First-principles data

1. orthorhombic Ca₇Ge₃N₂ (Cmmm): r²SCAN bulk modulus 53 GPa
2. trigonal MgSc₆Se₁₄Si₂ (P3): r²SCAN bulk modulus 59 GPa
3. tetragonal iron oxide (FeO) (I4/mmm): r²SCAN+U bulk modulus 160 GPa [observed: FeO (wüstite, Fm-3m): bulk modulus 157 GPa (adiabatic, nonstoichiometric oxide)]
4. triclinic BaFe₂O₁₄P₄ (P-1): r²SCAN+U bulk modulus 57 GPa
5. orthorhombic GeSe₂Y₃ (Immm): r²SCAN bulk modulus 76 GPa
6. monoclinic erbium tantalum oxide (ErTaO₄) (C2/c): r²SCAN bulk modulus 173 GPa
7. triclinic lead gallium oxide (Pb₃Ga₄O₁₂) (P-1): r²SCAN bulk modulus 145 GPa
8. orthorhombic iron boride (FeB₄) (Pnnm): r²SCAN bulk modulus 283 GPa [observed: bulk modulus 252 GPa (orthorhombic Pnnm, 300 K, single crystal X-ray diffraction in diamond anvil cell)]
9. tetragonal niobium silicide (Nb₃Si₂) (P4/mbm): r²SCAN bulk modulus 203 GPa
10. Mo6Ni6C (Fd-3m): r²SCAN bulk modulus 282 GPa
11. orthorhombic Y-Ni-Ga compound YNi₅Ga₇ (Imm2): r²SCAN bulk modulus 137 GPa
12. defect chalcopyrite CdGa₂S₄: r²SCAN+U bulk modulus 44 GPa
13. SrV2O6 (Pnma): r²SCAN+U bulk modulus 84 GPa
14. orthorhombic vanadium oxide (V₄O₉) (Pnma): r²SCAN+U bulk modulus 116 GPa
15. ZrSnO4 (P2/c): r²SCAN bulk modulus 183 GPa
16. monoclinic Cl₃CsSn: r²SCAN+rVV10 bulk modulus 12 GPa